Task: estimate the PET-OMat-S+D3(BJ) (machine-learned potential) result for monoclinic ordered AlSe0.5S0.5 in Cm (remark: without LO-TO splitting).
Answer: maximum zone-center phonon frequency (no LO-TO splitting) 473 cm^-1

Q: What does DFT (PBEsol) give for LiFeSe2 in P63mc?
A: The magnetic moment per atom is 0.25 μB per atom.

Task: estimate the r2SCAN meta-GGA result for chalcopyrite CdSnAs2 in I-42d (+2% uniaxial strain along [100], other dimensions held).
Answer: average nearest-neighbor distance ⟨dNN⟩ 2.650 Å, minimum first-shell distance around Cd 2.680 Å and maximum first-shell Cd–neighbour separation r_max 2.681 Å

Q: What does DFT-LDA give for monoclinic Pb2Sc2O5 in C2/m?
A: The theoretical lowest direct bandgap is 2.400 eV.

Q: What does DFT (PBEsol) give for monoclinic KSbF4 in C2?
A: The lowest Γ-point phonon frequency excluding acoustic modes (imaginary reported as negative) is 56.76 cm^-1, the direction-averaged optical dielectric constant is 2.473 and the long-wavelength index of refraction (isotropic average) is 1.573.

Q: What does HSE06 hybrid DFT give for orthorhombic Au2GaPb2 in Cmc2_1 (-2.25% uniaxial deformation along [100])?
A: The density of states N(E) averaged over approximately EF ± 0.2 eV is 0.247 states/eV per atom.

Q: What does DFT (PBEsol) give for pyrochlore gadolinium stannate (shear strain of +3.6% between the [110] and [001] directions)?
A: The largest local magnetic moment (spin contribution) is 6.783 μB, the strain energy per atom is 4.744 meV atom⁻¹ and the stress in shear is 3.235 GPa.
In experiments on unstrained Gd2Sn2O7 (pyrochlore, Fd-3m), the ordered moment is 6 μB (for Gd, 0.1 K, powder neutron diffraction).

Q: What does DFT (PBEsol) give for monoclinic Sn4P5 in C2/m?
A: The density of states N(E) averaged over approximately EF ± 0.2 eV is 0.435 states/eV per atom, the polycrystalline shear modulus in the Voigt-Reuss-Hill approximation is 23.86 GPa, the VRH-averaged elastic modulus E is 60.54 GPa, the Voigt-Reuss-Hill Poisson ratio ν_VRH is 0.268, the longitudinal wave velocity of the polycrystalline aggregate is 3.731 km/s and the isotropic aggregate VS is 2.099 km/s.

Q: What does r²SCAN+D3(BJ) give for orthorhombic InAl3AsSb3 in Amm2?
A: The CBM effective mass is 0.10 mₑ.

Task: estimate the r2SCAN meta-GGA result for orthorhombic AgGaSnSe4 in Imma.
Answer: volume per atom 24.5 Å3/atom

Q: What does r²SCAN+D3(BJ)-ATM+SOC give for tetragonal TaSbRh6 in P4/mmm (-1.2% uniaxial deformation along [110])?
A: The density of states N(E) averaged over approximately EF ± 0.2 eV is 0.567 states/eV per atom.

Task: estimate the DFT (PBEsol) result for rhombohedral VO (vanadium monoxide) in R-3m (starting from the R-3m structure).
Answer: formation enthalpy -1.77 eV per atom
Experimentally, VO (cubic, Fm-3m) has a formation enthalpy of -432 kJ/mol.